## (1 0 0) Tl2CaBr4 surface (#12), 6.1 Å film
PBEsol results
E_vac − E_CBM: 2.96 eV

## Ag2SrGeS4 (#23)
DD-RSH-CAM results
calculated max. energy gap near EF: 1.913 eV
calculated highest occupied to lowest unoccupied eigenvalue gap: 1.913 eV
experiment: Ag2SrGeS4 (tetragonal Ag2BaGeS4 type, I-42m): band gap = 1.73 eV (powder, diffuse reflectance)

## (0 1 0) Bi2ZnO4 surface (#12), 5.1 Å film
HSE06 results
nearest-neighbor distance averaged over all atoms: 1.982 angstrom
slab thickness d between the centres of the outermost atoms: 3.239 angstrom
minimum interatomic distance: 1.774 angstrom

## (0 1 0) BaO3 surface (#41), 7.1 Å film
HSE06 results
surface energy: 0.38 J m⁻²

## Ru6MgAs4 (#187), Au at the Ru position (AuRu) (4-fold site), 1 in 18
MGGAC results
N(E) within ~0.4 eV of EF: 0.515 states/eV per atom

## (1 1 0) InCuRhZr surface (#216), 11.3 Å film
PBEsol results
surface energy: 1.62 J m⁻²

## Cu2YCaGe2 (#164), neutral Y-on-Cu antisite (YCu), 24-atom cell
HSE06 results
N(E) within ~0.4 eV of EF: 0.261 states/eV per atom

## Nb2BAs (P63/mmc), (11-20) surface, 8.4 Å film
r²SCAN+D3(BJ) results
N(E) within ~0.2 eV of EF: 0.513 states/eV per atom

## GeSb3 (R-3m)
LDA results
remark: doubtful
G_VRH: 8.75 GPa
isotropic Young's modulus in the Voigt–Reuss–Hill (VRH) scheme: 24.57 GPa
mixing energy relative to Sb and Ge in the R-3m structure: 24.74 meV per atom
Voigt-Reuss-Hill Poisson ratio ν_VRH: 0.405

## Y2CaTe3 (#71)
PBEsol results
frequency of the lowest Γ-point optical mode (negative values denote imaginary frequencies): 46.04 cm-1

## TeP2O6F2 (P-3)
rev-vdW-DF2 results
calculated energy band gap: 3.77 eV

## (1 0 0) ZnSb2 surface (#96), 8.9 Å film
LDA results
remark: doubtful: it includes the strain energy of another functional's geometry
surface energy: 0.56 J m⁻²

## rhombohedral Bi2Te3 (R-3m)
r²SCAN+rVV10 results
a-axis lattice constant: 4.392 angstrom
c: 31.39 angstrom
experiment: a = 4.387, c = 30.498 Å (rhombohedral tetradymite, hexagonal setting, powder X-ray diffraction)

## (11-20) Al3InN2As2 surface (#156), 7.3 Å film
PBEsol results
surface energy: 0.44 J m⁻²

## (0 1 0) monoclinic double perovskite NbScSr2O6 surface, 11.4 Å film
HSE03 results
ionization energy: 6.60 eV

## Cu3AsS4 (#215), Sc at the Cu position (ScCu), 1 in 12
PBEsol results
substitution energy: -2.74 eV